Simulation summary

| compound | space group | case | method | V/N [Å^3/atom] | observed |
|---|---|---|---|---|---|
| HfSe₂BrCl | P1, triclinic | - | rVV10 | 27 | - |
| Au₅Tl | Cmmm, orthorhombic | - | GGA-PBEsol | 18 | - |
| TaNiIr₂ | I4̄m2, tetragonal | - | rev-vdW-DF2 | 14 | - |
| FeTe | P63/mmc | - | MACE-MPA-0 (machine-learned potential) | 18 | volume = 17.67 Å³/atom (diffraction) |
| CuPt-ordered In₀.₅Al₀.₅P | R3m, rhombohedral | -1% isotropic strain within the (0001) plane | PET-OMat-S+D3(BJ) (machine-learned potential) | 22 | - |
| VGe₂ | I4/mmm, tetragonal | - | PET-OMat-S (machine-learned potential) | 15 | - |
| ordered V₅In₀.₅Ga₀.₅ | C2/m, monoclinic | -1% isotropic strain within the (100) plane | GGA-PBEsol | 14 | - |
| K₃AlP₂ | Ibam, orthorhombic | +0.8% isotropic strain within the (001) plane | vdW-DF-cx | 29 | unstrained K3AlP2 (P-1): volume = 29.67 Å³/atom (diffraction) |
| ScZrP₂ | P4/mmm, tetragonal | - | BEEF-vdW | 19 | - |
| ScSe2 | P-1 | - | r²SCAN | 24 | - |
| RhIr₂Al₃ | P4/mmm, tetragonal | - | PET-OMat-S (machine-learned potential) | 14 | - |
| Ag2ZnCl4 | I-42m | - | HISS+SOC | 29 | - |
| Ca3SiO | Imma | +2% biaxial strain in the (001) plane | r²SCAN | 21 | unstrained Ca3SiO (Pnma): volume = 20.98 Å³/atom (diffraction) |
| Hf₃C₂N | I4/mmm, tetragonal | - | SevenNet-l3i5 (machine-learned potential) | 12 | - |
| Cu₃O | P3̄1m, trigonal | at p = 6 GPa | GGA-PBEsol | 10 | - |
| CdZn2HgSeTe3 | Cm | -1% biaxial strain in the (001) plane | Stillinger-Weber (force field) | 29 | - |
| ordered In₀.₅Al₀.₅Bi | Pmmn, orthorhombic | - | HSE | 28 | - |
| MgO₂ | Cmcm, orthorhombic | - | PBEsol+D3 | 10 | - |
| CaCdLaAg | P4mm | - | BEEF-vdW | 29 | - |
| RbLiMgSe₂ | I4̄m2, tetragonal | - | r²SCAN | 26 | - |
| B2 PdAl | Pm-3m | - | EAM (force field) | 16 | - |
| Zr2HgI2Br2 | C2/m | - | HISS | 35 | - |
| Sn3Se2I2 | C2/m | - | GGA-PBEsol | 33 | - |
| Sr₅Al | R32, rhombohedral | - | MACE-MPA-0 (machine-learned potential) | 44 | - |
| CaFeS₂O₈ | C2/m, monoclinic | - | MACE-MPA-0 (machine-learned potential) | 13 | - |
| Lu3AlN | Pm-3m | - | DFT-LDA | 19 | - |
| Ta2Mo4C3N3 | P3m1 | - | r²SCAN | 10 | - |
| MgGeSb₂ | I4̄2d, tetragonal | - | r2SCAN+D3(BJ)-ATM | 31 | - |
| Ti₈Fe₃Ni | P422, tetragonal | - | mBEEF | 15 | - |
| BaRhAs2 | R-3m | - | r2SCAN+SOC | 23 | - |
| Ca₃Se₂Te | P3̄m1, trigonal | - | GGA-PBEsol | 27 | - |
| Li₂HgGeS₂Te₂ | C2, monoclinic | - | MACE-MPA-0 (machine-learned potential) | 27 | - |